Calculated properties

Q: What does r2SCAN meta-GGA give for the (100) facet of IrNb$_{6}$Si (Pmna)?
A: The surface energy is 2.49 J m⁻².

Task: estimate the vdW-DF-cx result for Ga$_{4}$Se$_{3}$ (Pnnm).
Answer: E$_{f}$ -0.43 eV per atom

Q: What does r²SCAN+rVV10 give for BiSnTe (P-3m1)?
A: The magnetic moment per atom is 0.00 μB/atom.

Task: estimate the r²SCAN+U result for the (10-1) surface of Cu2Ta4O11 (Cc).
Answer: surface energy 0.75 J m⁻²

Measurements on RuSb2 (Pnnm) find a band gap of 0.29 eV (marcasite, single crystal, electrical resistivity).
Task: estimate the HSE06 hybrid DFT result for marcasite-type ruthenium diantimonide.
Answer: calculated bandgap energy 0.49 eV

Task: estimate the r²SCAN+U+rVV10 result for Pt$_{4}$Co$_{3}$O$_{8}$Cl$_{6}$ (P$\bar{3}$) (remark: the magnetic order is undecided).
Answer: maximum atomic magnetic moment μ$_{max}$ 2.68 Bohr magnetons, magnetisation μ$_{0M}$ 0.30 T and min(E$_{non}$-FM) − E$_{FM}$ 0.0 meV per magnetic atom

Task: estimate the r²SCAN+rVV10 result for BaPbSe2 (I41/amd).
Answer: theoretical density 6.40 g/cm3, E$_{compound}$ − E$_{competing}$ phases 22 meV/atom and crystal binding energy relative to isolated atoms 4.19 eV per atom

Q: What does HSE06 with spin-orbit coupling give for BiMg$_{2}$KSe (P2$_{1}$/c) (donors: 10, acceptors: 10, bias: 0.3)?
A: The calculated minimum direct gap minus fundamental gap is 0.00 eV and the electron density-of-states effective mass on the n side is 0.18 m_0.

Q: What does r2SCAN meta-GGA give for the (21-31) facet of Bi6IrO12 (R-3, #148) (remark: perhaps lowered by a distortion)?
A: The surface energy is 0.43 J m⁻².

Task: estimate the Boltzmann equation in PET-MAD, on a structure that the potential relaxed and DFT didn't result for GaKCs$_{2}$F$_{6}$ (Fm$\bar{3}$m) (temperature: 300).
Answer: MLIP-BTE ⟨κ$_{lat}$⟩ at 300 K 1.40 W/(m·K), lattice thermal conductivity along the most conductive direction at 300 K from the Boltzmann transport equation with a machine-learned potential 1.40 W/(m·K), smallest principal value of the MLIP-based BTE lattice thermal conductivity tensor at 300 K 1.40 W/(m·K), lattice thermal conductivity anisotropy ratio κ$_{max}$/κ$_{min}$ at 300 K (BTE, machine-learned potential) 1.00, average lattice thermal conductivity without isotope scattering at 300 K from the Boltzmann transport equation with a machine-learned interatomic potential 1.41 W/(m·K) and average phonon linewidth as a percentage of frequency at 300 K from a BTE calculation with a machine learning potential (MLP) 5.84 %

Task: estimate the r2SCAN meta-GGA result for CuBaK (P$\bar{3}$m1).
Answer: magnetic moment per atom 0.00 μB/atom

Task: estimate the r²SCAN+D4 result for As$_{2}$Te$_{2}$Se (P2$_{1}$/c).
Answer: shear modulus 13 GPa and E 32 GPa

Task: estimate the r2SCAN meta-GGA result for Zr2B2N (R-3m).
Answer: V/N 11.0 Å3/atom

Q: What does r2SCAN meta-GGA give for Nb$_{2}$TaLiNa$_{2}$O$_{6}$ (P6$_{3}$/mmc)?
A: The theoretical density is 6.85 g/cm3, the E$_{compound}$ − E$_{competing}$ phases is 8 meV/atom and the crystal binding energy relative to isolated atoms is 5.97 eV per atom.

Task: estimate the r²SCAN+rVV10 result for the (0001) surface of Au2Al3 (P-3m1).
Answer: surface energy 1.07 J m⁻²

Q: What does r2SCAN meta-GGA give for the (130) facet of ordered W$_{0.5}$Mo$_{0.5}$ (Cmmm)?
A: The surface energy is 3.57 J m⁻².

Task: estimate the r2SCAN meta-GGA result for ordered Ta$_{0.5}$Nb$_{0.5}$N (P$\bar{6}$m2).
Answer: incompressibility 347 GPa

Task: estimate the r²SCAN+rVV10 result for the (110) facet of ordered Hg$_{0.25}$Cd$_{0.75}$Se (I$\bar{4}$2m).
Answer: surface energy 0.43 J m⁻²

Q: What does r2SCAN meta-GGA give for CuCsS$_{2}$ (Cmcm)?
A: The theoretical density is 3.06 g/cm3, the E$_{compound}$ − E$_{competing}$ phases is 57 meV/atom and the crystal binding energy relative to isolated atoms is 3.33 eV per atom.

Task: estimate the HSE06 hybrid DFT result for Cd2(BF4)As (I-42d).
Answer: calculated bandgap energy 2.94 eV

Task: estimate the r²SCAN+U result for TiMnO$_{4}$ (Cmmm).
Answer: maximum atomic magnetic moment μ$_{max}$ 2.61 Bohr magnetons, magnetisation μ$_{0M}$ 0.00 T and min(E$_{non}$-FM) − E$_{FM}$ -6 meV per magnetic atom

Task: estimate the r2SCAN meta-GGA result for Ga$_{3}$Cu$_{2}$Dy (P6/mmm).
Answer: shear modulus 60 GPa and E 151 GPa

Q: What does HSE06 hybrid DFT give for AuPb$_{3}$SbS$_{5}$ (Cm)?
A: The calculated bandgap energy is 0.98 eV.

Q: What does r²SCAN+rVV10, for the best-conducting or the mean polarisation give for In$_{2}$SbTe (R$\bar{3}$m) (remark: above a zero of ε1 at 1.20 eV that is too damped to count)?
A: The lowest plasmon energy (best-conducting or mean polarization) is 14.06 eV.

Q: What does r²SCAN with spin-orbit coupling give for ordered Hg$_{0.5}$Cd$_{0.5}$Te (Cmmm)?
A: The r2SCAN+SOC band gap is 0.19 eV.

Task: estimate the r2SCAN meta-GGA result for Nb$_{2}$CN (P6$_{3}$/mmc).
Answer: theoretical density 7.89 g/cm3, E$_{compound}$ − E$_{competing}$ phases 64 meV/atom, crystal binding energy relative to isolated atoms 7.24 eV per atom and D(E$_{F}$) 0.29 per eV per atom

Task: estimate the r²SCAN with independent particles and HSE06's gap result for CdCu$_{2}$GeTe$_{2}$Se$_{2}$ (C2).
Answer: difference in optical absorption threshold between polarizations 0.12 eV, independent-particle electronic dielectric constant 10.09, theoretical maximum solar cell efficiency for a film 500 nm thick 28.8 % and abs. coeff. (589 nm) 22.98 per μm

Q: What does r²SCAN+rVV10 give for YRhSi2 (Cmcm)?
A: The magnetic moment per atom is 0.00 μB/atom.

Task: estimate the r²SCAN+rVV10 result for Al4SbAs3 (Pmn21).
Answer: E$_{f}$ -0.49 eV per atom

Q: What does r2SCAN meta-GGA give for CoTaGe (F$\bar{4}$3m)?
A: The E$_{f}$ is -0.47 eV per atom.

Q: What does r²SCAN+U give for the (0001) facet of ilmenite-type MnZnO$_{3}$?
A: The valence band maximum below the vacuum level is 6.42 eV.

Task: estimate the perturbation theory (r²SCAN) result for Ga$_{2}$InRu (P2$_{1}$/c) (temperature: 300, bands: hse06, carriers: holes, doping: 19).
Answer: high-frequency dielectric constant used as input to AMSET 19.1